Within DFT-r2SCAN, the (010) facet of monoclinic intermetallic Sr2AuCu (P2_1/m, No. 11) (8.9 Å film) is found to have a vacuum work function of 2.74 eV.
Within r²SCAN+SOC, the (110) facet of monoclinic La3NPSb (P2_1/m, No. 11) (11.5 Å film) is found to have a CBM depth below vacuum of 2.93 eV.
epsilon-Cu3Sn (Pmmn, No. 59) was studied in vdW-DF2, where its density of states within about 0.2 eV of the Fermi energy equals 0.258 states/eV per atom.
Sr incorporated on the La sublattice (6-fold site) in trigonal lanthanum platinum aluminum boride (La3Pt9AlB2) (P-3m1, No. 164) (1 in 6) was studied in BEEF-vdW (remark: doubtful: it includes the strain energy of another functional's geometry), where its substitution energy equals 0.73 eV.
A neutral vacancy on the Cu sublattice in tetragonal intermetallic Nb6NiCu (I4/mmm, No. 139) (32-atom cell, from the pure elements) was studied in DFT-PBEsol, where its ΔEf equals 1.63 eV.
Within PET-OMat-S (machine-learned potential), orthorhombic hafnium cobalt silicide (HfCoSi2) (Cmcm, No. 63) is found to have an incompressibility of 165 GPa.
monoclinic copper zinc gallium sulfide (CuZnGaS3) (Cm, No. 8) was studied in DFT (LDA), where its harmonic average of the effective mass of holes over crystal directions equals 0.362 m_e.
Within MACE-MPA-0 (machine-learned potential), the (110) surface of Y8FeGa2 (C2/m) (9.5 Å film) is found to have a surface energy σ of 0.91 J/m2.
The (001) facet of tetragonal intermetallic AuCuIn (I4/mmm, No. 139) (13.6 Å film) was studied in rMS-RPBEl, where its density of states within about 0.2 eV of the Fermi energy equals 0.329 states/eV per atom.
monoclinic SiTeI (C2/m, No. 12) was studied in r²SCAN+D3(BJ), where its length of lattice vector a equals 15.09 angstrom, its lattice parameter b equals 3.912 angstrom, its unit-cell edge length c equals 8.014 angstrom and its β (conventional cell) equals 115.5 degrees.
Within DFT-r2SCAN, Hf incorporated on the Zr sublattice (next to 6 Cu and 6 P) in trigonal zirconium iron copper phosphide (Zr3Fe2Cu2P4) (P-3m1, No. 164) (1 in 9) is found to have a length of lattice vector a of 3.726 angstrom, a unit-cell edge length c of 13.35 angstrom, a mean dopant-site bond length (CN = 12) of 2.825 angstrom and a relative change in volume per atom of -0.282 %.
Within DFT-PBEsol, a thin film exposing the (0001) face of intermetallic Sc4Pd2Ag (about 15 Å thick (on the ordered crystal's own axes), with Lu for the outermost Sc) is found to have a mean nearest-neighbour distance of 2.804 angstrom, a thickness d from the bottommost to the topmost atom of 13.33 angstrom and a nearest-neighbour separation between a substitutional atom and the host film of 2.929 angstrom.
In incorporated on the Pd sublattice in tetragonal intermetallic TiPt9Pd2 (P4/mmm, No. 123) (1 in 4) was studied in r²SCAN+SOC (remark: doubtful: it includes the strain energy of another functional's geometry), where its substitution energy equals -1.25 eV.
Neutral interstitial Mo in monoclinic NbMo3S7Se (Pm, No. 6) (24-atom cell) was studied in HSEsol (remark: doubtful: the cells may differ in a second way, such as a distortion that only some of them made, so their differences needn't come from the stated change), where its density of states within about 0.4 eV of the Fermi energy equals 0.079 states/eV per atom.
hexagonal titanium indium tin carbide (Ti4InSnC2) (P-6m2, No. 187) was studied in DFT-PBEsol (remark: without LO-TO splitting), where its highest optical phonon frequency at Γ equals 639 cm⁻¹.
Within DFT-r2SCAN, a neutral Pd vacancy (4-fold site) in RbPd2F5 (Imma) (32-atom cell, from the pure elements) (remark: doubtful) is found to have a ΔEf of -0.29 eV.
Within BLYP, the (11-20) facet of rhombohedral intermetallic Ru2CoNi2Al3 (R3m, No. 160) (10.2 Å film) (remark: doubtful: it includes the strain energy of another functional's geometry) is found to have a surface energy σ of 1.49 J/m2.
monoclinic SnGe7Se8 (Pm, No. 6) was studied in rVV10, where its length of lattice vector a equals 8.993 angstrom, its lattice parameter b equals 3.989 angstrom and its unit-cell edge length c equals 11.40 angstrom.
Within DFT-HSE06, a neutral Cu-on-W antisite in WPtCu (P4/nmm) (54-atom cell) is found to have a density of states within about 0.4 eV of the Fermi energy of 0.329 states/eV per atom.
Within DFT-PBEsol, orthorhombic intermetallic Ca3Mg2In3 (Immm, No. 71) is found to have an atomic volume of 25.7 Å^3/atom.
Within TM, a neutral vacancy on the Ni sublattice (site 2 of 2) in trigonal intermetallic Ni4Ag3In3 (P-3m1, No. 164) (30-atom cell) is found to have a density of states within about 0.4 eV of the Fermi energy of 0.583 states/eV per atom.
Within DD-RSH-CAM, Ge incorporated on the Pt sublattice in CaCl2-type platinum dioxide (1 in 8) is found to have a calculated widest band gap in the vicinity of the Fermi level of 2.168 eV and a calculated E_LUMO − E_HOMO of 2.168 eV. Experimentally, PtO2 (P-3m1) has a band gap of 1.8 eV (nanostructure, quoted from Jin et al.).
Within r²SCAN+SOC, trigonal intermetallic Pt3Ag2 (P-3m1, No. 164) (remark: doubtful: it includes the strain energy of another functional's geometry) is found to have a formation enthalpy of -0.03 eV/atom.
The (001) surface of VB3 (C2/m) (11.0 Å film) was studied in DFT-r2SCAN, where its vacuum work function equals 4.38 eV.
orthorhombic zirconium tantalum germanide (Zr2TaGe6) (C222, No. 21) was studied in DFT-PBEsol, where its density of states within about 0.4 eV of the Fermi energy equals 0.322 states/eV per atom and its ZrGe2–TaGe2 mixing energy (P6222 endmembers as reference) equals -12.22 meV per atom.
The (11-20) surface of 6R-CaSi2 (R-3m) (5.8 Å film) was studied in DFT-r2SCAN, where its mean nearest-neighbour distance equals 2.558 angstrom, its film thickness (nucleus to nucleus) equals 4.263 angstrom and its shortest nearest-neighbor distance equals 2.330 angstrom.
Ti3TaAl2C2 (P3m1) was studied in DFT-r2SCAN, where its length of lattice vector a equals 3.052 angstrom, its unit-cell edge length c equals 13.81 angstrom, its ρ_calc equals 5.999 g/cm³, its mean nearest-neighbour distance equals 2.304 angstrom and its shortest nearest-neighbor distance equals 2.098 angstrom.
Within DFT-PBEsol, the (001) facet of tetragonal intermetallic MgIn8 (I4/mmm, No. 139) (9.8 Å film) (remark: doubtful) is found to have a density of states within about 0.2 eV of the Fermi energy of 0.388 states/eV per atom.
Within PET-OMat-S (machine-learned potential), a neutral B interstitial in Zr2InC (R-3m) (52-atom cell, from the pure elements) is found to have a ΔEf of 1.21 eV.
Within DFT-r2SCAN, the (110) facet of cubic intermetallic TiPdNiGa (F-43m, No. 216) (6.4 Å film) is found to have a density of states within about 0.2 eV of the Fermi energy of 0.580 states/eV per atom.
Within DFT-HSE06, Co incorporated on the Pd sublattice (next to 12 Pd) in cubic intermetallic CaPd7 (Fm-3m, No. 225) (1 in 28) is found to have a density of states within about 0.4 eV of the Fermi energy of 0.400 states/eV per atom and a largest single-site spin moment (m_max) of 2.637 μ_B.
Within r²SCAN+SOC, the (100) facet of tetragonal intermetallic MoRu4Al3 (I4/mmm, No. 139) (10.6 Å film) (remark: doubtful: it includes the strain energy of another functional's geometry) is found to have a surface energy σ of 2.64 J/m2.